Formula & Symmetry & System & Theory & Remark & Result & measured \\
\hline
Cd$_3$HgZnSTe$_4$ & Cm & - & MACE-MPA-0 (machine-learned potential) & - & transverse acoustic velocity v$_T$ in polycrystalline form 1.577 km s⁻¹; Debye temperature from elastic wave velocities 164.0 K & - \\
MgInAlSe$_2$S$_2$ & C2 & - & HLE17 & - & hole effective mass (harmonic mean over directions) 1.544 m₀ & - \\
lutetium zirconium nitride LuZr$_3$N$_4$ & Pm$\bar{3}$m & - & PBEsol & - & electrical resistivity at 300 K 12.1 μΩ-cm & - \\
NiAl & Pmmn & - & r²SCAN & - & atomic volume 11.9 Å³ per atom & NiAl (Pm-3m): volume 11.96 Å³/atom (diffraction) \\
Hf$_2$PtS$_3$Se$_3$ & P3m1 & - & r²SCAN+rVV10 & - & theoretical electronic band gap 0.54 eV & - \\
Mo$_2$TiS$_3$Se$_3$ & P3m1 & - & r²SCAN+rVV10 & - & atomic volume 19.5 Å³ per atom & - \\
lithium zinc phosphide LiZnP & F$\bar{4}$3m & at 12 GPa & ωB97X & - & theoretical electronic band gap 6.07 eV & LiZnP (F-43m) at ambient pressure: band gap 2.04 eV (optical measurement at room temperature) \\
GaAl$_2$P$_2$Sb & I$\bar{4}$m2 & at 2 GPa & HSE12 & - & theoretical electronic band gap 1.78 eV & - \\
Ba3SrSi2S8 & C2 & - & rev-vdW-DF2 & - & electron effective mass m* 1.05 m₀ & - \\
CdAlSbSe & R3m & -1.2% biaxial strain in the (0001) plane & r²SCAN & - & theoretical electronic band gap 0.85 eV & - \\
calcium aluminum gallium oxide CaAl$_2$Ga$_2$O$_7$ & P$\bar{1}$ & - & SevenNet-0 (machine-learned potential) & - & E$_{form}$ -2.61 eV per atom & - \\
monoclinic WP$_2$ & - & - & LDA & - & E$_{form}$ -0.50 eV per atom & - \\
Cr3Si & Pm-3n & -1% biaxial strain in the (111) plane & PBEsol & - & density of states N(E) averaged over approximately E$_F$ ± 0.2 eV 0.654 states/eV per atom; strain energy per atom 3.664 meV atom⁻¹; half-trace of the in-plane stress tensor (compression negative) -5.425 GPa & - \\
CsCl-type CoGa & - & +6.75% shear strain between [001] and [110] & PBEsol & without LO-TO splitting & maximum zone-center phonon frequency (no LO-TO splitting) 290 cm-1 & - \\
MgCN$_2$ & R$\bar{3}$m & - & HSE06 & - & theoretical electronic band gap 1.62 eV & - \\
yttrium scandium tungsten oxide YSc$_5$WO$_{12}$ & P1 & - & PBEsol & - & low-frequency dielectric constant 28.5 & - \\
ordered Sn$_{0.25}$Si$_{0.75}$ & R3m & - & GFN1-xTB (tight binding) & - & lowest Γ-point phonon frequency excluding acoustic modes (imaginary reported as negative) 31.60 cm-1 & - \\
CaSn2S3 & P-3m1 & - & r²SCAN & - & lowest Γ-point phonon frequency excluding acoustic modes (imaginary reported as negative) 12.25 cm-1 & - \\
orthorhombic Sb2Se3 & Pnma & -3% biaxial strain in the (100) plane, other dimensions held & rVV10 & - & lowest Γ-point phonon frequency excluding acoustic modes (imaginary reported as negative) 17.67 cm-1 & - \\
Cs$_2$KRbAu$_4$Se$_4$ & Imm2 & - & optB86b-vdW & - & theoretical direct band gap 1.915 eV & - \\
infinite-layer CaCuO$_2$ & - & -1.6% biaxial strain in the (110) plane & r²SCAN & - & electron-phonon mass enhancement parameter λ 0.112; electronic mean free path ℓ at room temperature 33.80 nm & - \\
zirconium titanium tin silicide Zr$_3$Ti$_3$Sn$_2$Si & P$\bar{6}$2m & - & WC & - & atomic volume 19.4 Å³ per atom & - \\
AgCd2InS4 & I-42m & -1.5% biaxial strain in the (001) plane & LDA & - & theoretical direct band gap 0.489 eV & - \\
ZrNiCuZn intermetallic & F$\bar{4}$3m & - & PBEsol & - & lowest Γ-point phonon frequency excluding acoustic modes (imaginary reported as negative) 114.9 cm-1 & - \\
Ni$_5$PtCo$_2$ intermetallic & I4/mmm & - & HSE06 & doubtful: the cell isn't fully relaxed & atomic volume 12.1 Å³ per atom & - \\
Cu3Ga2Al & P4/mmm & - & SCAN & - & E$_{form}$ -0.09 eV per atom & - \\
Ag2CdVTe4 & I-42m & -1% uniaxial strain along [001] & HSE06 & - & atomic volume 32.3 Å³ per atom & - \\
HfAgGa$_2$ intermetallic & P4/mmm & on the lattice of NbAgGa2 & PBEsol & - & electrical resistivity at 300 K 12.1 μΩ-cm & - \\
Co3Al2Ge2 & Immm & +1% biaxial strain in the (100) plane, other dimensions held & r²SCAN & - & mean distance to the closest neighbouring atom 2.387 Å; shortest bond length from Al to its first coordination sphere 2.432 Å; longest Al–neighbour distance in the first coordination sphere 3.015 Å & - \\
CsBaP & P4/nmm & - & r²SCAN0 & - & theoretical electronic band gap 2.28 eV & - \\
indium telluride In$_2$Te$_3$ & I4$_1$md & - & PET-OMAD-S (machine-learned potential) & - & E$_{form}$ -0.23 eV per atom & In2Te3 (F-43m): formation enthalpy -191.6 kJ/mol (298.15 K) \\
Li$_2$Ga intermetallic & Cmcm & +2% uniaxial strain along [010] & HSE06 & without LO-TO splitting & maximum zone-center phonon frequency (no LO-TO splitting) 409 cm-1 & - \\